First-principles data

Task: estimate the LDA result for Lu2ScInN4 (I-4m2) (-1.5% biaxial strain in the (110) plane).
Answer: calculated band gap 0.39 eV

Q: What does PBE give for C54 titanium disilicide (-0.8% (010) biaxial strain)?
A: The calculated band gap is 0.00 eV.
In the lab, unstrained TiSi2 (face-centred orthorhombic, Fddd) shows a band gap of 0 eV (a metal, no gap).

Task: estimate the PBEsol result for CdZnO₂ (Cm) (-3% biaxial strain in (001), no Poisson relaxation) (remark: doubtful: this method may have relaxed the cell to another structure than the given one).
Answer: calculated band gap 0.16 eV

Q: What does GW (G0W0 from PBE) give for ScInN₂ (R3̄m)?
A: The calculated band gap is 2.66 eV.

Task: estimate the PBEsol result for Ta₄VC₅ (C2/m) (at 9 gigapascals).
Answer: calculated band gap 0.00 eV

Task: estimate the PBE0@PBE result for MgZn₃O₄ (Amm2).
Answer: calculated band gap 3.87 eV
In the lab, Mg0.25Zn0.75O (alloy, wurtzite, P63mc) shows a band gap of 3.8 eV (film, 300 K, optical absorption).

Task: estimate the HSE06@PBE result for a 2D sheet of SnSb₂S₂Te₂ (biaxially strained in plane by +1%).
Answer: calculated band gap 0.61 eV

Task: estimate the PBE0 result for Ge₂STe (Cm) (+1% (001) biaxial strain).
Answer: calculated band gap 1.21 eV

Task: estimate the PBEsol result for Ga₂Al₂B₃As₇ (I4̄m2) (uniaxial strain ∥ [100]: -2.4%).
Answer: calculated band gap 0.33 eV

Q: What does PBE give for NbWSi4 (P21/m) (+2.4% biaxial strain in the (001) plane)?
A: The calculated band gap is 0.00 eV.

Q: What does SCAN give for TaCo2Ag (Fm-3m) (on the lattice of TaRu2Ag)?
A: The calculated band gap is 0.00 eV.

Task: estimate the r2SCAN+D3(BJ) result for In₂GaAlAs₄ (Pmm2).
Answer: calculated band gap 0.83 eV

Q: What does SCAN give for beta-NiZn (Pm-3m)?
A: The calculated band gap is 0.00 eV.

Q: What does PBEsol give for KScHf2O6 (P4/mmm)?
A: The calculated band gap is 1.80 eV.

Q: What does HSE06 give for MgHg₄S₅ (I4̄) (+3% [110] uniaxial strain, lateral dimensions fixed)?
A: The calculated band gap is 1.05 eV.

Task: estimate the r2SCAN result for a 2D sheet of ZrTiSnSe₆ (biaxially strained in plane by -1.2%).
Answer: calculated band gap 0.45 eV